* Fe6PtPd (space group P4/mmm): DFT (PBEsol) mass density 10.66 g/cc, mean distance to the closest neighbouring atom 2.596 Å, length of lattice vector a 3.671 Å, unit-cell parameter c 7.356 Å, Pd-site bond length averaged over the 12 nearest neighbours 2.596 Å
* hexagonal HfSiC$_2$ (space group P6$_3$mc): DFT (PBEsol) average volume per atom 13 A^3/atom
* monoclinic WMoS$_2$Se$_2$ (space group Pm), -1.5% biaxial strain in the (001) plane: vdW-DF-cx harmonic average of the effective mass of holes over crystal directions 0.895 m0
* rhombohedral HfTiO$_4$ (space group R-3m): DFT (PBEsol) average volume per atom 10 A^3/atom
* HfVN2 (space group P-6m2): DFT (PBEsol) electronic DOS in a window of about ±0.2 eV centered on the Fermi energy 0.434 states/eV per atom, isotropic shear modulus μ (Hill approximation) 155.2 GPa, isotropic Young's modulus in the Voigt–Reuss–Hill (VRH) scheme 396.0 GPa, second-order elastic constant C$_{11}$ 507.4 GPa, second-order elastic constant C$_{12}$ 181.3 GPa, second-order elastic constant C$_{13}$ 164.2 GPa
* tetragonal Pb$_2$ZrSnO$_6$ (space group P4/mmm): WC CBM effective mass 0.31 m0
* sillimanite (Al$_2$SiO$_5$), +1% uniaxial strain along [001]: DFT (PBEsol) average volume per atom 11 A^3/atom [experiment: unstrained Al2SiO5 (Pnma): volume = 10.37 Å³/atom (diffraction)]
* MnFeGa2F10 (space group C2/m): DFT (PBE) average volume per atom 13 A^3/atom
* trigonal TiSiO$_4$ (space group P321): DFT (r2SCAN) (remark: doubtful: it includes the strain energy of another functional's geometry) formation enthalpy -3.1 eV atom⁻¹
* monoclinic FeZn$_{13}$ (space group C2/m), +4.5% shear strain between [100] and [010]: PW91 computed E$_g$ 0.0 eV
* rhombohedral Li$_2$Ni$_3$Ga (space group R-3m), +2% biaxial strain in the (10-10) plane, other dimensions held: DFT (PBEsol) (remark: doubtful) strain energy per atom 7.447 meV per atom
* orthorhombic KLaZr$_2$O$_6$ (space group Imm2): vdW-DF-C09 computed smallest direct gap 3.583 eV